Simulation summary

Task: estimate the r2SCAN0 result for caesium hexafluorohafnate (space group P-3m1).
Answer: volume 19.4 A^3/atom
Measurements on Cs2HfF6 (P-3m1) find a volume of 19.65 Å³/atom (diffraction).